Computed values

Formula, Symmetry, Theory, Remark, E_f [eV atom⁻¹], measured
trigonal CaTlSbCl₆, P312, HSE, -, -1.49, -
tetragonal Cu₂BeGeSe₄, I4̄, r²SCAN, -, -0.46, -
trigonal magnesium hexafluorogermanate, P3̄1c, DFT-LDA, doubtful: it includes the strain energy of another functional's geometry, -3.22, -
orthorhombic HfTaW₂Si₄ (hafnium tantalum tungsten silicide), Pmmm, AM05, doubtful: it includes the strain energy of another functional's geometry, -0.19, -
monoclinic intermetallic BaZnIn, C2/m, PET-OMAD-S (machine-learned potential), -, -0.35, -
rhombohedral intermetallic NbAg₄, R3̄m, r2SCAN-L, doubtful: it includes the strain energy of another functional's geometry, 0.13, -
TlPS3, Immm, DFT-LDA, doubtful: it relaxed to a cell whose proportions differ from the given one's by over 8%, -0.38, -
rhombohedral YCoF₆ (yttrium cobalt fluoride), R3̄, r²SCAN, -, -3.24, -
trigonal V₆NiP (vanadium nickel phosphide), P3, PET-OMat-S (machine-learned potential), -, -0.39, -
orthorhombic PtNiCo₂W₂Ti₂, Cmmm, DFT-LDA, doubtful: it includes the strain energy of another functional's geometry, -0.25, -
cubic scandium monophosphide, Pm3̄m, HSE, doubtful: it includes the strain energy of another functional's geometry, -1.01, "ScP (Fm-3m): formation enthalpy -343 kJ/mol (298 K, Knudsen effusion at 1767-2209 K)"
monoclinic Mn₇Fe₂O₆ (manganese iron oxide), C2/m, r2SCAN+rVV10, doubtful: it includes the strain energy of another functional's geometry, -1.32, -
tetragonal Ti₂WP₂ (titanium tungsten phosphide), P4/mbm, HSE, -, -0.96, -
rhombohedral Li₂ScAlO₄ (lithium scandium aluminum oxide), R3̄m, r²SCAN, -, -2.88, -
tetragonal Tl₃SeO₄F, I4/mcm, WC, doubtful: it includes the strain energy of another functional's geometry, -0.98, -
tetragonal SrMgLiSi₂ (strontium magnesium lithium silicide), P4₂/mmc, DFT-LDA, -, -0.40, -